DFT results

crystal; symmetry; case; measured; method; remark; result
NaSnP; P63mc; -; a = 3.882, c = 11.68 Å (298 K, powder XRD); DFT (LDA); -; "lattice constant a 3.835 Å; lattice constant c 11.38 Å"
Fe2PtNi; Cmmm, #65; Co replacing Ni (Co_Ni), 25% Co; -; DFT (PBE); -; "lattice constant a 5.222 Å; lattice constant b 7.371 Å; lattice constant c 2.652 Å; mean distance from the doped site to its 12 nearest neighbours 2.616 Å; change in volume per atom -0.037 %"
GeSb2Te4; R3m; In substituting for Ge, 1 in 4; -; rev-vdW-DF2; -; "lattice constant a 4.292 Å; lattice constant c 41.34 Å; mean distance from the doped site to its 3 nearest neighbours 2.965 Å; change in volume per atom 0.763 %"
cesium tetrachloropalladate(II); P4/mmm, #123; Ga replacing Pd (Ga_Pd), 1 in 4; -; DFT (PBEsol); -; "lattice constant a 7.284 Å; lattice constant c 4.838 Å; mean distance from the doped site to its 4 nearest neighbours 2.178 Å; change in volume per atom 2.001 %"
Ge3Si; P-3m1, #164; P replacing Si (P_Si), 1 in 8; -; DFT (PBE); -; "lattice constant a 4.024 Å; lattice constant c 13.13 Å; mean distance from the doped site to its 4 nearest neighbours 2.467 Å; change in volume per atom 0.355 %"
hcp rhodium metal; P6_3/mmc, #194; -; Rh (fcc, Fm-3m): density 12.45 g/cm³; DFT (PBE); -; "lattice constant a 2.726 Å; lattice constant c 4.387 Å; density 12.11 g/cm³; mean distance to the nearest neighbour 2.700 Å; shortest distance between two atoms 2.700 Å"
Ge3Si3N8; P-6; C substituting for N (next to 3 Si), 12.5% C; -; DFT (PBEsol); -; "lattice constant a 7.981 Å; lattice constant c 2.968 Å; mean distance from the doped site to its 3 nearest neighbours 1.845 Å; change in volume per atom 2.913 %"
SnHfGeSiO8; Imm2, #44; -; -; DFT (PBEsol); -; "lattice constant a 6.412 Å; lattice constant b 6.517 Å; lattice constant c 5.997 Å; density 6.971 g/cm³; mean distance to the nearest neighbour 1.865 Å; mean distance from Ge to its 6 nearest neighbours 1.929 Å"
Hf3N2O3; Cmcm, #63; C replacing N (C_N), 25% C; -; DFT (PBEsol); -; "lattice constant a 4.042 Å; lattice constant b 10.50 Å; lattice constant c 10.50 Å; mean distance from the doped site to its 4 nearest neighbours 2.166 Å; change in volume per atom 0.827 %"
Mg3ZnSe4; R-3m, #166; -; -; DFT (PBEsol); -; "lattice constant a 3.823 Å; lattice constant c 37.45 Å; density 4.772 g/cm³; mean distance to the nearest neighbour 2.692 Å; shortest distance between two atoms 2.657 Å"
W2MoGe2Si4; Imm2, #44; As replacing Si (As_Si) (next to 4 Ge, 1 Mo, 1 Si and 4 W), 1 in 12; -; DFT (r2SCAN); -; "lattice constant a 3.257 Å; lattice constant b 9.771 Å; lattice constant c 7.959 Å; mean distance from the doped site to its 10 nearest neighbours 2.681 Å; change in volume per atom 0.948 %"
rhombohedral perovskite lanthanum gallate; -; Zn replacing Ga (Zn_Ga), 1 in 6; -; DFT (PBE); -; "lattice constant a 5.617 Å; lattice constant c 13.46 Å; mean distance from the doped site to its 6 nearest neighbours 2.053 Å; change in volume per atom 0.681 %"
Ti2CN; P4/mmm, #123; -; -; DFT (PBEsol); -; "lattice constant a 3.003 Å; lattice constant c 4.249 Å; density 5.276 g/cm³; mean distance to the nearest neighbour 2.124 Å; shortest distance between two atoms 2.124 Å"
W2MoSi6; C222, #21; -; -; DFT (PBEsol); -; "lattice constant a 4.576 Å; lattice constant b 7.934 Å; lattice constant c 6.593 Å"
Ni6GeSi; P4/mmm; -; -; DFT (PBEsol); -; "lattice constant a 3.493 Å; lattice constant c 6.986 Å"
orthorhombic perovskite lanthanum indate; -; P replacing O (P_O) (4-fold site), 4.17% P; -; DFT (PBE); -; "lattice constant a 6.015 Å; lattice constant b 8.554 Å; lattice constant c 5.820 Å; mean distance from the doped site to its 4 nearest neighbours 2.647 Å; change in volume per atom 3.435 %"
BaSrTe2O6; Pm, #6; -; -; DFT (PBEsol); doubtful; lattice constant a 4.385 Å
TaSnSe4; P-3m1, #164; -; -; PBE+D3(BJ); -; "lattice constant a 3.585 Å; lattice constant c 24.48 Å"
Sn3SiO8; R-3; -; -; DFT (PBE); -; "lattice constant a 6.972 Å; lattice constant c 8.909 Å"
Mo3ReS8; Pmm2; Cl substituting for S (site 4 of 4), 6.25% Cl; -; PBE+D3(BJ); -; "lattice constant a 3.129 Å; lattice constant b 12.11 Å; lattice constant c 5.441 Å; mean distance from the doped site to its 3 nearest neighbours 2.503 Å; change in volume per atom 0.181 %"
Al2PAs; P1, #1; -; -; DFT (r2SCAN); -; "lattice constant a 3.941 Å; lattice constant b 6.823 Å; lattice constant c 6.827 Å; density 3.068 g/cm³; mean distance to the nearest neighbour 2.392 Å; mean distance from Al to its 4 nearest neighbours 2.414 Å"
molybdenum disulphide; -; W replacing Mo (W_Mo) in a sheet, 1 in 12; -; DFT (PBE); -; "lattice constant a 3.183 Å; height between the outermost atoms 3.130 Å; mean distance from the doped site to its 6 nearest neighbours 2.413 Å; change in area per atom 0.019 %"
magnesium tin nitride; P-6m2, #187; -; -; DFT (PBE); -; "lattice constant a 3.736 Å; lattice constant c 4.400 Å"
L12 Au3Ag; Pm-3m, #221; Cd replacing Ag (Cd_Ag), 1 in 8; -; DFT (r2SCAN); -; "lattice constant a 4.126 Å; mean distance from the doped site to its 12 nearest neighbours 2.929 Å; change in volume per atom 0.439 %"
Ca2SrMgSi2; P2_1/c, #14; Ti replacing Ca (Ti_Ca) (8-fold site), 1 in 8; -; DFT (PBE); -; "lattice constant a 9.940 Å; lattice constant b 8.959 Å; lattice constant c 7.215 Å; mean distance from the doped site to its 8 nearest neighbours 3.004 Å; change in volume per atom -2.932 %"
SiSn; Imm2, #44; -; -; DFT (r2SCAN); -; "lattice constant a 4.213 Å; lattice constant b 4.259 Å; lattice constant c 18.11 Å"
C; Fd-3m; B substituting for C, 1 in 54; -; DFT (LDA); -; "lattice constant a 3.545 Å; mean distance from the doped site to its 4 nearest neighbours 1.574 Å; change in volume per atom 0.548 %"
zirconium germanate; Pmn2_1, #31; Bi replacing Zr (Bi_Zr), 1 in 4; -; DFT (r2SCAN); -; "lattice constant a 3.120 Å; lattice constant b 9.430 Å; lattice constant c 4.637 Å; mean distance from the doped site to its 6 nearest neighbours 2.194 Å; change in volume per atom 2.343 %"
W3MoSi8; Cmmm; Fe substituting for W (site 1 of 2), 1 in 9; -; DFT (r2SCAN); -; "lattice constant a 4.532 Å; lattice constant b 7.790 Å; lattice constant c 9.060 Å; mean distance from the doped site to its 10 nearest neighbours 2.578 Å; change in volume per atom -0.680 %"
YCI; -; isolated sheet; -; DFT (PBE); -; "lattice constant a 3.906 Å; lattice constant b 7.308 Å; mean distance to the nearest neighbour 2.259 Å; height between the outermost atoms 6.963 Å; mean distance from I to its 3 nearest neighbours 3.152 Å"
NiMn; R-3m, #166; -; -; DFT (PBEsol); doubtful; "lattice constant a 2.423 Å; lattice constant c 12.15 Å; density 9.166 g/cm³; mean distance to the nearest neighbour 2.423 Å; shortest distance between two atoms 2.423 Å"
MgCd2ZnSe4; R3m; As substituting for Se (next to 3 Cd and 1 Mg), 25% As; -; DFT (PBEsol); -; "lattice constant a 4.111 Å; lattice constant c 42.66 Å; mean distance from the doped site to its 4 nearest neighbours 2.652 Å; change in volume per atom -0.663 %"